Simulation summary

[PBE] As4Si3 in #176: volume = 26 Å³ per atom
[PBE+D3(BJ)] TiMoTe4 in P21/m: volume = 25 Å³ per atom
[LDA] Tl2TeCl6 in Fm-3m, +0.75% biaxial strain in the (001) plane: volume = 26 Å³ per atom [experimental value: unstrained Tl2TeCl6 (Fm-3m): volume 28.68 Å³/atom (diffraction)]
[r2SCAN] ZrAl5C6 in C2/m: volume = 10 Å³ per atom
[MACE-MPA-0 (machine-learned potential)] L12 Pd3Ti: volume = 15 Å³ per atom [experimental value: volume 13.94 Å³/atom (diffraction)]
[LDA] AlGaSb2 in #156, +1.5% [1-100] uniaxial strain: volume = 29 Å³ per atom
[SevenNet-l3i5 (machine-learned potential)] BaAlGaO3F2 in P-62c: volume = 14 Å³ per atom
[MACE-MPA-0 (machine-learned potential)] hcp yttrium: volume = 32 Å³ per atom [experimental value: volume 33.01 Å³/atom (diffraction)]
[revTPSS] AgW in #51: volume = 16 Å³ per atom
[rev-vdW-DF2] 1T-SSeTi: volume = 20 Å³ per atom
[SevenNet-0 (machine-learned potential)] SrBiO2I in Cmcm, -0.5% biaxial strain in the (010) plane: volume = 24 Å³ per atom [experimental value: unstrained SrBiO2I (Cmcm): volume 22.80 Å³/atom (diffraction)]
[PBEsol] C2NbSnV2 in #44, under an applied pressure of 3 GPa: volume = 15 Å³ per atom
[RPBE] TiTaO4 in P-4m2, at 8 GPa: volume = 10 Å³ per atom
[PBEsol] LiO4V2 spinel, -4.5% [001] uniaxial strain: volume = 10 Å³ per atom [experimental value: unstrained LiO4V2 (Fd-3m): volume 10.00 Å³/atom (295 K, diffraction)]
[GFN1-xTB (tight binding)] rock-salt lead selenide in #225, -0.5% equibiaxial strain in (111): volume = 26 Å³ per atom [experimental value: unstrained PbSe (Fm-3m): volume 28.45 Å³/atom (120 K, diffraction)]
[SevenNet-0 (machine-learned potential)] GeSi5 in #51, under an applied pressure of 1.5 GPa: volume = 21 Å³ per atom
[GFN1-xTB (tight binding)] GeSi in #186, -3% equibiaxial strain in (0001): volume = 22 Å³ per atom
[PET-OMAD-S (machine-learned potential)] zinc sulfide in #186, +1.6% equibiaxial strain in (11-20): volume = 20 Å³ per atom [experimental value: unstrained ZnS (16-layer polytype, P63mc): volume 19.78 Å³/atom (diffraction)]
[LDA] MoS4W in #187, +4.5% equibiaxial strain in (0001): volume = 18 Å³ per atom
[PBE] Cd5Sn in #155: volume = 24 Å³ per atom
[GFN1-xTB (tight binding)] AsGa4P3 in #38: volume = 23 Å³ per atom
[Stillinger-Weber (force field)] CdHgTe2 in #156: volume = 34 Å³ per atom
[r2SCAN] Al3Cu4Ru3 in #6, under an applied pressure of 10 GPa: volume = 12 Å³ per atom
[PBE] O2RbSc in #194: volume = 15 Å³ per atom [experimental value: volume 14.63 Å³/atom (diffraction)]